Simulation summary

With r²SCAN+D4, we obtain for an atomically thin sheet of InGaS2 (P63mc) (3L) (remark: doubtful) an E_vac − E_CBM of 5.17 eV.
Calculations on the (110) face of magnesium oxide (MgO) (F-43m) (8.2 Å thick film) with DFT (PBE) yield an E_vac − E_CBM of 2.70 eV. In the lab, MgO (Fm-3m) shows an electron affinity of 1 eV.
With PBE+D4, we obtain for the (11-20) face of CsRbH2 (R-3m) (8.6 Å thick film) an E_vac − E_CBM of 0.76 eV.
With DFT-LDA, we obtain for an atomically thin sheet of skippenite (Bi2Se2Te) (3L) an E_vac − E_CBM of 5.14 eV.
With revPBE+D3, we obtain for a (0001)-oriented film of magnesium metastannate (MgSnO3) (thickness ≈ 10 Å) an E_vac − E_CBM of 2.93 eV.
With DFT (r2SCAN), we obtain for an atomically thin sheet of ZrTiP2Cl2 (remark: doubtful) an E_vac − E_CBM of 4.84 eV.
Calculations on the (110) surface of AlN (F-43m) (6.2 Å film) with DFT-LDA yield an E_vac − E_CBM of 3.27 eV. As measured, AlN (wurtzite, P63mc) has an electron affinity of 1.9 eV (298 K).
With DFT (PBE), we obtain for the (001) face of rutile germanium dioxide (P42/mnm) (7.2 Å thick film) an E_vac − E_CBM of 6.36 eV.
With DFT (r2SCAN), we obtain for an atomically thin sheet of thallium iodide (TlI) an E_vac − E_CBM of 2.41 eV.
With DFT (r2SCAN), we obtain for the (100) face of KMgBi (P4/nmm) (12.2 Å thick film) an E_vac − E_CBM of 2.85 eV.
Calculations on the (100) surface of Sr2ZrSnO6 (P4/mbm) (11.6 Å film) with rev-vdW-DF2 yield an E_vac − E_CBM of 4.16 eV.
With DFT (PBEsol), we obtain for the (110) face of zinc-blende gallium phosphide (5.8 Å thick film) an E_vac − E_CBM of 5.09 eV. As measured, it has an electron affinity of 3.74 eV ((110) face, photoemission ionisation energy less the band gap).
Calculations on the (010) face of In3P2Sb (Imm2) (19.3 Å thick film) with rSCAN yield an E_vac − E_CBM of 4.23 eV.
Calculations on an atomically thin sheet of tungsten sulfoselenide (WSeS) (C2/m) (3L) with DFT-LDA yield an E_vac − E_CBM of 4.11 eV.
With DFT (PBE), we obtain for the (11-20) face of In2Al3As4Sb (R3m) (4.3 Å thick film) an E_vac − E_CBM of 3.64 eV.
With PBE+D3(BJ), we obtain for an atomically thin sheet of indium oxybromide (InOBr) (Pmmn) (number of layers: 1) an E_vac − E_CBM of 4.76 eV.